tetragonal Al1 Cu2 In1 Te4 [I4̄] by DFT-PBEsol -> average volume per atom 28.2 Å3/atom
LaCuS2 [P3m1] by DFT-HSE06 -> average volume per atom 23.1 Å3/atom [measured: LaCuS2 (P21/c): volume 20.86 Å³/atom (diffraction)]
NbO-type WN by r2SCAN+SOC -> average volume per atom 11.5 Å3/atom [measured: WN (P-6m2): volume 10.23 Å³/atom (diffraction)]
SrSO2 [Aea2] by DFT-PBEsol -> average volume per atom 16.0 Å3/atom
triclinic Cd5 Hg1 S2 Se4 [P1] by DFT-r2SCAN -> average volume per atom 27.8 Å3/atom
trigonal Bi1 Cl6 Co1 Tl1 [P312] by DFT-HSE06 -> average volume per atom 31.6 Å3/atom
tetragonal Hf1 Mg1 Zn1 [P4/nmm] by DFT-r2SCAN -> average volume per atom 19.2 Å3/atom
monoclinic Hf2 Sc1 Zn9 [C2/m] by SevenNet-0 (machine-learned potential) -> average volume per atom 16.5 Å3/atom
orthorhombic Ni2 Si4 Ta1 Ti1 [Pmm2] by DFT-HSE06 -> average volume per atom 13.3 Å3/atom
orthorhombic Al6 O2 S1 Se6 [Imm2] by DFT-PBEsol -> average volume per atom 23.0 Å3/atom
Ba4PI5 [C2/m] by PET-OMAD-S (machine-learned potential) -> average volume per atom 46.1 Å3/atom
trigonal As2 Ba3 O2 Se6 [P3̄m1] by MS1 -> average volume per atom 30.2 Å3/atom